DFT results

According to DFT-r2SCAN, orthorhombic ZnSb₃O₈ (#71) has a shear modulus of 79 GPa and a Young's modulus of 207 GPa. At the DFT-r2SCAN level, Heusler Co₂MnSi (#225) shows a shear modulus of 129 GPa and a Young's modulus of 328 GPa. At the DFT-r2SCAN level, hexagonal Hf₂BAs (#194) shows a shear modulus of 98 GPa and a Young's modulus of 243 GPa. According to DFT-r2SCAN, monoclinic Zn₄In₅RhV₂O₁₈ (#12) has a shear modulus of 68 GPa and a Young's modulus of 182 GPa. At the r2SCAN+rVV10 level, trigonal Mg₃WO₂(OH)₂S₂ (#156) shows a shear modulus of 36 GPa and a Young's modulus of 90 GPa. According to DFT-r2SCAN, orthorhombic LiNi₃ (#44) has a shear modulus of 64 GPa and a Young's modulus of 168 GPa. Experiment gives Si2ON2 (Cmc21) a shear modulus of 90.6 GPa (polycrystal, 100% dense, ultrasonic pulse-echo overlap and resonance) and a Young's modulus of 220 GPa (ceramic, hot-pressed). At the r2SCAN+rVV10 level, Si2ON2 (Cmc21) shows a shear modulus of 101 GPa and a Young's modulus of 239 GPa. According to DFT-r2SCAN, monoclinic MgHfZrN₃ (#12) has a shear modulus of 161 GPa and a Young's modulus of 391 GPa. At the r2SCAN+rVV10 level, WMo2Sb4AsTe2 (I4/mmm) shows a shear modulus of 87 GPa and a Young's modulus of 213 GPa. At the DFT-PBEsol level, rhombohedral Ti₄NbCN₄ (#160) shows a shear modulus of 194 GPa and a Young's modulus of 480 GPa. At the r2SCAN+rVV10 level, tetragonal GdOBr (gadolinium oxybromide) (#129) shows a shear modulus of 30 GPa and a Young's modulus of 72 GPa. At the DFT-r2SCAN level, tetragonal Sn₄O₇ (#84) shows a shear modulus of 67 GPa and a Young's modulus of 172 GPa. At the r2SCAN+U level, Nb2Mo2O11 (Cmm2) shows a shear modulus of 52 GPa and a Young's modulus of 136 GPa. At the DFT-r2SCAN level, hexagonal ScZrN₂ (#194) shows a shear modulus of 158 GPa and a Young's modulus of 387 GPa. According to r2SCAN+U, CuBe2CoO4 (P-3m1) has a shear modulus of 106 GPa and a Young's modulus of 274 GPa. According to DFT-r2SCAN, Ba2Ag3InSn4 (P-4m2) has a shear modulus of 17 GPa and a Young's modulus of 47 GPa.